Calculated properties

Sc6GaSi (#187) was studied in TM, where its atomic volume equals 20.1 Å³/atom.

Within GW (G₀W₀@r²SCAN), ScTiO3 (Pmn21) is found to have a calculated E_g^dir of 0.827 eV.

C2H5N7O4 (P21/c) (at 1.5 GPa) was studied in DD-PBE0, where its calculated E_gap equals 4.54 eV.

As measured, unstrained ZrO2 (Pca21) has a volume of 11.28 Å³/atom (diffraction). Within PET-MAD-S 1.6 (machine-learned potential), ZrO2 (#29) (biaxially strained by +3% in the (010) plane) is found to have an atomic volume of 11.8 Å³/atom.

Within r²SCAN+rVV10, ordered Ta0.8Nb0.2W (#123) is found to have an atomic volume of 16.6 Å³/atom.

La2PdCuSb2O2 (P-4m2) was studied in DFT-r2SCAN, where its atomic volume equals 20.4 Å³/atom.

RbNa2Cu3P2 (#166) was studied in DFT-HSE06, where its calculated E_gap equals 1.42 eV.

Y4Co2InGa3 (#8) (uniaxial strain ε = +1.5% along [010]) was studied in DFT-PBEsol, where its density of electronic states g(E) within roughly 0.2 eV on either side of the Fermi level equals 0.773 states/eV per atom, its strain-induced change in total energy equals 0.497 meV per atom and its σ_uniaxial (tensile > 0) equals 0.364 GPa.

Within DFT (LDA), tetragonal SrCuO2 is found to have a density of electronic states g(E) within roughly 0.2 eV on either side of the Fermi level of 0.182 states/eV per atom and an average v_F of 6.654 10⁵ m/s.

Within N12-SX, ZrHfSi (#139) is found to have a density of electronic states g(E) within roughly 0.2 eV on either side of the Fermi level of 0.536 states/eV per atom.

Within HSE03, HfMnIr2 (#225) is found to have a bulk modulus K of 216 GPa.

Within GW (G₀W₀@r²SCAN), Cs4KCuO2Te (#123) (keeping the Cs4KCuO2Se lattice) is found to have a calculated E_gap of 1.82 eV.

Ba3ZnP2O (P4/mmm) (at 4.5 GPa) was studied in PBEsol+U, where its calculated E_g^dir equals 0.229 eV.

Within SCAN, Mo2CoNi2Si4 (#156) (remark: doubtful: it includes the strain energy of another functional's geometry) is found to have an enthalpy of formation of -0.08 eV/atom.

Within AM05, MnMo3Ga4 (P4/mmm) (remark: not the ground state) is found to have a net magnetization of 0.41 μB per atom.

Within PET-OMAD-S (machine-learned potential), ordered In0.5Al0.5Sb (#160) (biaxially strained by -1% in the (0001) plane) is found to have a strain-induced change in total energy of 1.804 meV per atom and a mean in-plane stress (negative in compression) of -0.926 GPa.

Within DFT-PBEsol, MnPd2Al4 (#166) (alternating spin-up and spin-down (0001) planes) is found to have a ρ of 6.019 g/cc and an average nearest-neighbor distance ⟨d_NN⟩ of 2.538 Å.

Within DFT-PBEsol, Cs2MoBr5I (#107) is found to have a net magnetization of 0.22 μB per atom.

Within DFT-PBEsol, In2Au2Sn3 (#139) is found to have an atomic volume of 23.0 Å³/atom.

Within sX-LDA, Ca3PbSe4 (P4/mmm) is found to have a calculated E_g^dir of 1.366 eV.

TiV2Mo (Immm) (on the lattice of TiV2Cr) was studied in DFT-r2SCAN, where its transverse sound velocity v_t of the polycrystalline aggregate equals 2.926 km/s and its elastic-constant Debye temperature T_D equals 411.7 K.

HgGeTe (#31) was studied in PET-OMAD-S (machine-learned potential) (remark: without LO-TO splitting), where its top zone-centre optical mode equals 159 cm^-1.

Nb2MoSe2Te4 (P3m1) was studied in rev-vdW-DF2, where its density of electronic states g(E) within roughly 0.2 eV on either side of the Fermi level equals 0.865 states/eV per atom.

ScPtCu2 (#123) was studied in r²SCAN-L, where its atomic volume equals 14.9 Å³/atom.